Computed values

When Zr2Pb3O7 (space group No. 139) is calculated with revPBE, the calculated Eg is 2.17 eV.

When AlIn2As2Sb (space group No. 156) (3 GPa) is calculated with PET-MAD-S 1.6 (machine-learned potential) (remark: without LO-TO splitting), the highest optical phonon frequency at Γ is 337 cm-1.

When 2H-tungsten diselenide is calculated with LDA, the calculated Eg is 0.85 eV. In experiments on it, the band gap is 1.3 eV (2H, time-resolved ARPES).

When TiV3O8 (space group P2/m) (+1% biaxial strain in the (001) plane, other dimensions held) is calculated with LDA, the density of electronic states g(E) within roughly 0.4 eV on either side of the Fermi level is 0.511 states/eV per atom, the spin polarization near EF is 82.29 % and the highest spin moment of any atom is 1.320 μB.

When VTa3O10 (space group No. 6) ((100) biaxial strain, ε = +0.75%) is calculated with PET-MAD-S 1.6 (machine-learned potential), the minimum optical phonon frequency ω_min at the Γ point (imaginary modes negative) is -178.0 cm-1.

We ran r²SCAN on WNb (space group Cmmm) and found that its B0 is 244 GPa.

We ran GGA-PBEsol on YSc5GaN7 (space group Cm) (+2.4% biaxial strain in the (001) plane) and found that its V/N is 11.8 A^3/atom.

We ran r²SCAN on InPd (space group No. 221) and found that its a-axis lattice constant is 3.272 Å, its density is 10.49 g cm⁻³ and its average nearest-neighbor distance is 2.833 Å. As measured, InPd (Pm-3m) has a = 3.243 Å.

When MoCr2TaN4 (space group No. 25) is calculated with SevenNet-0 (machine-learned potential) (remark: without LO-TO splitting), the highest optical phonon frequency at Γ is 557 cm-1.

When mercury sulfide (space group No. 152) is calculated with TPSS (remark: doubtful), the density of electronic states g(E) within roughly 0.4 eV on either side of the Fermi level is 0.249 states/eV per atom.

We ran LDA on Ni3Y2SbCl (space group No. 160) and found that its density of electronic states g(E) within roughly 0.2 eV on either side of the Fermi level is 0.689 states/eV per atom.

We ran LDA on B2 AlCo (space group Pm-3m) and found that its V/N is 11.0 A^3/atom.

When GeBiSbTe4 (space group No. 166) (+2% uniaxial strain parallel to [1-100]) is calculated with rVV10, the V/N is 33.5 A^3/atom.

We ran LAK on ordered Ga0.5In0.5P0.5Sb0.5 (space group No. 160) (-1.6% uniaxial strain parallel to [0001]) and found that its V/N is 28.4 A^3/atom.

We ran GGA-PBEsol on GaInSb2 (space group Ima2) and found that its heat of formation is -0.08 eV atom⁻¹.

We ran GGA-PBEsol on BaTiO3 (space group Amm2) (+2% biaxial strain in the (100) plane) and found that its a-axis lattice constant is 3.909 Å, its b lattice parameter is 5.798 Å, its length of lattice vector c is 5.821 Å, its density is 5.871 g cm⁻³, its average nearest-neighbor distance is 2.056 Å and its d_min(O–first shell) is 1.848 Å. Measurements on BaTiO3 (Amm2) find a = 3.984, b = 5.674, c = 5.692 Å (diffraction, on the paper's own axes). Measurements on unstrained BaTiO3 (tetragonal, P4mm) find a density of 6.02 g/cm³ (calculated from crystal structure).

We ran LDA on AlAgCs2F6 (space group No. 225) and found that its calculated Eg is 3.23 eV.

When Cu6Au (space group No. 166) (-0.5% uniaxial strain parallel to [0001]) is calculated with PET-OMat-S (machine-learned potential), the V/N is 12.9 A^3/atom.

When Ga3AlAs4 (space group P-4m2) is calculated with GGA-PBE, the calculated min. direct gap is 0.520 eV. Experimentally, Ga0.75Al0.25As (alloy, F-43m) has a band gap of 1.81 eV (film, 300 K, direct, reflectivity).

When cobalt triantimonide (space group No. 204) (+1% uniaxial strain parallel to [111]) is calculated with r²SCAN, the calculated min. direct gap is 0.385 eV. When unstrained CoSb3 (skutterudite, Im-3) is measured, the band gap is 0.04 eV (single crystal, Shubnikov-de Haas).

We ran GGA-PBE on L12 In3Sc and found that its density of electronic states g(E) within roughly 0.2 eV on either side of the Fermi level is 0.520 states/eV per atom, its polycrystalline shear modulus in the Voigt-Reuss-Hill approximation is 21.08 GPa, its Young's modulus E in the Hill approximation is 56.18 GPa, its single-crystal elastic constant C11 is 86.27 GPa, its single-crystal elastic constant C12 is 40.63 GPa and its single-crystal elastic constant C44 is 20.00 GPa.

We ran r²SCAN on zinc-blende cadmium selenide (space group No. 216) and found that its B0 is 52 GPa. As measured, CdSe (wurtzite, P63mc) has a bulk modulus of 53 GPa.

When sodium tetrathiotantalate (space group No. 217) is calculated with GGA-PBE, the calculated Eg is 2.17 eV.

When Sr2BaCl6 (space group No. 174) (-4.5% biaxial strain in (0001), no Poisson relaxation) is calculated with r²SCAN, the effective mass of electrons is 0.56 m₀.